DFT (r2SCAN) run on Li2SeO4·H2O [P21] finished: cell volume per atom = 11.2 A^3/atom; vs experiment: volume 11.30 Å³/atom (293 K, diffraction)
DFT (PBE) run on H3C–Si–CH2–Si(O)(O)–NH2 surface dimer under −1% strain finished: strain plus steric repulsion energy = 1.52 eV per dimer, ionisation energy = 3.74 eV
r²SCAN+rVV10 run on Y2CuO2Br3 [P21/m] finished: cell volume per atom = 21.6 A^3/atom
DFT (r2SCAN) run on Rb3MoO4(OH) [Cc] finished: cell volume per atom = 18.8 A^3/atom
r²SCAN+rVV10 run on lanthanum nickel silicide (LaNi2Si2) [#139] finished: heat of formation = -0.69 eV atom⁻¹
VASP (r²SCAN) run on InP doped with cadmium to 1 × 10¹⁵ cm⁻³ finished: E_b = 50.3 meV, √⟨r²⟩ = 2.34 nm
r²SCAN+rVV10 run on Zr2Si2TeS [P4mm] finished: heat of formation = -1.12 eV atom⁻¹
DFT (r2SCAN) run on lanthanum palladium germanide (LaPdGe2) [#63], (110) face finished: surface energy γ = 1.11 J/m²
DFT (r2SCAN) run on indium rhenium selenide (In2Re3Se6) [#15] finished: heat of formation = -0.45 eV atom⁻¹
PBEsol Born-Oppenheimer dynamics run on Sn displaced from its lattice site in GaAs at −1.1% strain finished: E_d = 10.7 eV
DD-RSH-CAM with spin-orbit coupling run on CaI2 [P-3m1] finished: calculated energy band gap = 5.52 eV; vs experiment: band gap 6.0 eV
DFT (r2SCAN) run on BaCu [R-3m], (0001) surface finished: surface energy γ = 0.25 J/m²
DFT (r2SCAN) run on Tm5Pd2Cd intermetallic [#140] finished: heat of formation = -0.60 eV atom⁻¹
DFT (r2SCAN) run on WIr2 intermetallic [#15] finished: cell volume per atom = 14.7 A^3/atom
DFT (r2SCAN) run on SrSn intermetallic [#63], (010) face finished: work function = 2.01 eV
DFT (r2SCAN) run on indium aluminum sulfide (InAlS3) [#9] finished: K_0 = 27 GPa
DFT (r2SCAN) run on calcium nickel silicide (CaNi2Si2) [#139], (101) face, no spin finished: surface energy γ = 1.50 J/m²
DFT (r2SCAN) run on MoSi2-type Ti2Pd [I4/mmm] finished: heat of formation = -0.45 eV atom⁻¹
r²SCAN+rVV10 run on copper actinium oxide (CuAcO2) [#166] finished: mass density = 6.84 g/cm³, cohesive energy E_c = 5.88 eV atom⁻¹
r²SCAN+rVV10, against HSE06's band edges run on CsCaBi intermetallic [#129], H_{i} finished: donor transition level below the conduction band minimum = 0.84 eV, acceptor level of interstitial hydrogen above the valence-band maximum = 0.94 eV, depth of the defect's deepest level from the nearer band edge = 0.81 eV
r²SCAN+rVV10 run on LaBN2 [#166] finished: net spin moment = 0.00 μB/atom
DFT (r2SCAN) run on lead titanium oxide (PbTiO3) [#160] finished: calculated minimum direct band gap = 2.73 eV
hybrid DFT (HSE06) run on lutetium bismuth oxide (LuBiO4) [#119] finished: calculated minimum direct band gap = 2.75 eV
DFT (PBE) run on YAc3 intermetallic [#221], (111) face finished: surface energy γ = 0.69 J/m²
r²SCAN+rVV10 run on CdGeSe3 [#122] finished: cell volume per atom = 27.4 A^3/atom
DFT (PBEsol) run on Zr3Si5/Si junction with Sc-first stacking and 1/3 of plane 2 occupied by Ga at a doping level of 3 × 10²⁰/cm³ finished: depth of the Fermi level E_F inside the slab's energy bands = 0.00 eV
DFT (r2SCAN) run on Ca2PtGe3 [Pmm2] finished: mass density = 6.10 g/cm³, decomposition energy ΔE_d (compound minus competing phases) = 58 meV atom⁻¹, cohesive energy E_c = 4.34 eV atom⁻¹, total DOS at the Fermi energy = 0.37 per eV per atom
DFT (r2SCAN) run on U2SiAs [#63] finished: cell volume per atom = 24.0 A^3/atom
PBEsol barriers and modes in the five-frequency model run on Sn in the Cu matrix at −0.8 GPa and a temperature of 380 °C (remark: positive pressure is hydrostatic tension) finished: log10 of the impurity diffusion coefficient in cm² s⁻¹ = -16.11
DFT (PBE) run on NiPtAl2 intermetallic [#225], (110) face finished: Cl adsorption energy (PBE) = -0.96 eV, OH adsorption energy (PBE) = -0.83 eV, difference in adsorption energies E_ad(Cl) − E_ad(OH) at the GGA-PBE level = -0.14 eV
DFT (r2SCAN) run on LuRhCu4 [F-43m] finished: calculated energy band gap = 0.00 eV
DFT (r2SCAN) run on BaCuB2O5 [#5] finished: heat of formation = -2.41 eV atom⁻¹